Calculated properties

triclinic S1 Te1 Tl1 (P1) | DFT-HSE06 | calculated direct band gap: 1.29 eV
tetragonal Br5 Rb2 Sb1 (I4mm) | DFT-HSE06 | calculated direct band gap: 3.69 eV | calculated band gap including spin-orbit coupling: 3.33 eV
As1 Ga1 | DFT-HSE06 | calculated direct band gap: 1.28 eV | theoretical density: 5.24 g/cm^3 | energy above the convex hull of competing phases: -451 meV/atom; vs lab value: band gap = 1.43 eV (sphalerite, at Γ), density = 5.34 g/cm³ (single crystal)
orthorhombic In1 Sc1 Se3 (Cmc2$_1$) | HSE06+D3 | calculated direct band gap: 1.81 eV | calculated band gap including spin-orbit coupling: 1.18 eV | theoretical density: 5.43 g/cm^3 | energy above the convex hull of competing phases: 56 meV/atom
Cu2ZnSiTeS3 (Cm) | DFT-HSE06 | calculated direct band gap: 1.93 eV | calculated band gap including spin-orbit coupling: 1.85 eV | theoretical density: 4.56 g/cm^3 | energy above the convex hull of competing phases: 46 meV/atom
rhombohedral I2 Pb2 Se1 (R$\bar{3}$m) | DFT-HSE06 | calculated direct band gap: 1.86 eV
orthorhombic Al1 O2 Rb1 (Pbca) | DFT-HSE06 | calculated direct band gap: 5.73 eV | calculated band gap including spin-orbit coupling: 5.70 eV
cubic N1 Y1 (F$\bar{4}$3m) | DFT-HSE06 | calculated direct band gap: 3.26 eV | calculated band gap including spin-orbit coupling: 3.01 eV; vs lab value: N1 Y1 (Fm-3m): smallest direct gap = 1.45 eV (powder, optical absorption edge), band gap = 1.5 eV
monoclinic Au2 F8 Zn1 (P2$_1$/c) | DFT-HSE06 | calculated direct band gap: 4.00 eV | calculated band gap including spin-orbit coupling: 3.85 eV
orthorhombic BiSbSe$_3$ | DFT-HSE06 | calculated direct band gap: 1.32 eV | calculated band gap including spin-orbit coupling: 1.08 eV
monoclinic Cu1 Ga1 Se1 Te1 (Cc) | DFT-HSE06 | calculated direct band gap: 1.29 eV | calculated band gap including spin-orbit coupling: 1.15 eV; vs lab value: Cu1 Ga1 Se1 Te1 (I-42d): band gap = 1.5 eV (film, optical transmittance and reflectance), band gap = 1.4 eV (film, optical transmittance and reflectance)
orthorhombic Ce1 Cs2 O3 (Cmc2$_1$) | DFT-HSE06 | calculated direct band gap: 4.12 eV | theoretical density: 5.20 g/cm^3 | energy above the convex hull of competing phases: -40 meV/atom
cubic Bi1 Cu7 O12 (Im$\bar{3}$) | DFT-r2SCAN | calculated direct band gap: 0.60 eV
tetragonal Ag1 In1 Mg2 Te4 (I$\bar{4}$2m) | DFT-HSE06 | calculated direct band gap: 2.06 eV
cubic Cd1 Se4 Zn3 (P$\bar{4}$3m) | DFT-HSE06 | calculated direct band gap: 2.04 eV | theoretical density: 5.28 g/cm^3 | energy above the convex hull of competing phases: 13 meV/atom; vs lab value: Cd1 Se4 Zn3 (alloy, F-43m): band gap = 2.46 eV (film, 15 K, photoluminescence)
rhombohedral O6 Rh1 Sc3 (R$\bar{3}$) | DFT-HSE06 | calculated direct band gap: 3.85 eV | calculated band gap including spin-orbit coupling: 3.84 eV
trigonal Ga1 La1 O6 Te1 (P$\bar{3}$1c) | DFT-HSE06 | calculated direct band gap: 5.35 eV
orthorhombic Al1 Bi11 In20 Se48 (F222) | HSEsol | calculated direct band gap: 1.58 eV | calculated band gap including spin-orbit coupling: 1.27 eV | theoretical density: 6.24 g/cm^3 | energy above the convex hull of competing phases: 100 meV/atom
rhombohedral Cu1 Gd1 O2 (R$\bar{3}$m) | r2SCAN+U+rVV10 | calculated direct band gap: 3.32 eV
CuMg2GaS4 (Pmn21) | DFT-HSE06 | calculated direct band gap: 3.08 eV
cubic Ga1 In3 P4 (P$\bar{4}$3m) | DFT-HSE06 | calculated direct band gap: 1.64 eV | calculated band gap including spin-orbit coupling: 1.61 eV; vs lab value: In0.75Ga0.25P (P63mc): band gap = 1.6 eV (nanostructure, 10 K, photoluminescence assigned to band-to-band emission)
monoclinic H2 O13 Ti6 (C2/m) | DFT-HSE06 | calculated direct band gap: 4.64 eV
tetragonal As1 Mg1 Na1 (P4/nmm) | DFT-HSE06 | calculated direct band gap: 1.80 eV | calculated band gap including spin-orbit coupling: 1.71 eV
rhombohedral Ca3 Mo1 O6 (R$\bar{3}$) | DFT-HSE06 | calculated direct band gap: 4.02 eV